Computed values

At the MACE-MPA-0 (machine-learned potential) level, B$_6$O (space group R$\bar{3}$m) shows a volume of 7.2 Å³/atom. In the lab, it shows a volume of 7.34 Å³/atom (diffraction). According to DFT-PBE, ordered K$_{0.6}$Na$_{0.4}$Cl (space group Immm) has a volume of 28.9 Å³/atom.